First-principles data

Within GGA-PBE, rhombohedral Ti₄CN₃ (R3̄m) ((0001) in-plane biaxial strain of -3%) is found to have a volume of 9.3 Å3/atom.
Within DFT-LDA, cubic RbMgLaMoO₆ (F4̄3m) is found to have a conduction-band effective mass of 1.01 m₀.
Within DFT-LDA, wurtzite InAs (P63mc) (+2.25% shear strain between [1-100] and [11-20]) (remark: without LO-TO splitting) is found to have a highest Γ-point phonon frequency of 217 cm^-1. When InAs (P63mc) is measured, the highest zone-centre phonon is 217.2 cm⁻¹ (nanostructure, 78 K, Raman scattering).
Within non-SCC DFTB (tight binding), diamond (carbon) ((111) in-plane biaxial strain of +0.75%) is found to have a calculated smallest direct gap of 7.555 eV. In experiments on unstrained C (diamond, Fd-3m), the smallest direct gap is 7.3 eV (Γ25'v to Γ15c).
AgAuSc2O4 (P-6m2) was studied in revPBE, where its conduction-band effective mass equals 0.66 m₀.
Within DFT-LDA, monoclinic ordered Si₀.₅Ge₀.₂Sn₀.₃ (Cm) ((001) in-plane biaxial strain of +2%) is found to have a strain energy per atom of 7.489 meV per atom and a direction-averaged in-plane stress σip (positive for tension) of 2.535 GPa.
Within GGA-PBEsol, monoclinic Hf₂Ta₃WC₆ (Cm) ((001)-plane biaxial strain: +2%, cell clamped out of plane) is found to have a calculated Eg of 0.00 eV.
cubic Ge₅HfN₈ (F4̄3m) was studied in SevenNet-0 (machine-learned potential), where its lowest Γ-point phonon frequency excluding acoustic modes (imaginary reported as negative) equals 132.6 cm^-1.
CaIrS2O (Cmcm) (at 10 GPa) was studied in r²SCAN, where its volume equals 14.9 Å3/atom.
tetragonal Mn₃ZnF₈ (P4̄2m) (uniaxially strained by +1.2% along [001]) was studied in SevenNet-0 (machine-learned potential), where its volume equals 12.2 Å3/atom.
Within GGA-PBEsol, TlGaPAs (Pmm2) (+1.5% biaxial strain in the (001) plane) is found to have a strain energy per atom of 2.841 meV per atom and a direction-averaged in-plane stress σip (positive for tension) of 1.261 GPa.
Within DFT-LDA, monoclinic YGaAl₂N₄ (C2/m) (uniaxially strained by +1% along [100]) is found to have a calculated Eg of 1.67 eV.
Within GGA-PBE, tetragonal strontium gallium tantalate (I4/m) is found to have a conduction-band effective mass of 1.39 m₀.
Within HSE, B2 potassium bromide (in the TlBr lattice) is found to have a calculated Eg of 5.04 eV. In experiments on unstrained KBr (Fm-3m), the band gap is 7.3 eV (300 K).
cubic K₂TaSbO₆ (Fm3̄m) was studied in AM05, where its isotropic shear modulus μ (Hill approximation) equals 122.0 GPa, its Young's modulus E in the Hill approximation equals 295.0 GPa, its Hill-averaged Poisson ratio equals 0.209, its polycrystalline longitudinal sound velocity equals 7.331 km/s and its isotropic aggregate VS equals 4.444 km/s.
trigonal In₂GaP₂As (P3m1) (in the In₂GaP₂Sb lattice) was studied in PET-MAD-S 1.6 (machine-learned potential), where its isotropic shear modulus μ (Hill approximation) equals 32.34 GPa, its Young's modulus E in the Hill approximation equals 79.19 GPa, its elastic stiffness coefficient c11 equals 95.36 GPa, its elastic stiffness coefficient c12 equals 26.64 GPa, its elastic stiffness coefficient c13 equals 20.29 GPa and its elastic stiffness coefficient c33 equals 105.8 GPa.
monoclinic Cu₂CoO₃ (P2₁/m) was studied in PBE+U, where its net magnetization equals 0.00 μ_B/atom.
Within GGA-PBEsol, orthorhombic YSc₂InN₄ (Pmm2) ((001) in-plane biaxial strain of -1%) is found to have a longest Y bond length in the first coordination shell of 2.381 Å and a strain perpendicular to the (001) plane of 0.589 %.
Al2AsSb (R3m) (+1.2% shear strain between [0001] and [1-100]) was studied in GGA-PBEsol, where its lowest Γ-point phonon frequency excluding acoustic modes (imaginary reported as negative) equals 55.96 cm^-1.
orthorhombic MnCo₇ (Cmm2) was studied in GGA-PBE, where its density of electronic states g(E) within roughly 0.2 eV on either side of the Fermi level equals 1.102 states/eV per atom and its highest spin magnetic moment among all atomic sites equals 2.700 Bohr magnetons.
Within GGA-PBE, orthorhombic WMo₂ (Fmmm) ((100) in-plane biaxial strain of +1%) is found to have a density of electronic states g(E) within roughly 0.2 eV on either side of the Fermi level of 0.558 states/eV per atom, a mean magnitude of the group velocity on the Fermi surface of 7.395 10⁵ m/s, a strain energy per atom of 5.013 meV per atom and a direction-averaged in-plane stress σip (positive for tension) of 5.195 GPa.
monoclinic TiMoAl₄ (P2/c) was studied in r²SCAN, where its density ρ equals 4.489 g/cm^3, its ⟨dNN⟩ equals 2.711 Å, its unit-cell edge length a equals 5.342 Å, its b lattice parameter equals 5.065 Å, its c-axis lattice parameter equals 6.914 Å and its β (conventional cell) equals 95.42 degrees.
Within r²SCAN, fluorite ceria ([110]–[001] shear strain: +1.5%) is found to have a calculated smallest direct gap of 2.252 eV. Measurements on unstrained CeO2 (cubic fluorite, Fm-3m) find a smallest direct gap of 3.27 eV (powder, UV-vis absorption).
Within GGA-PBE, cubic TiAg₃ (Pm3̄m) is found to have a compression modulus of 92 GPa.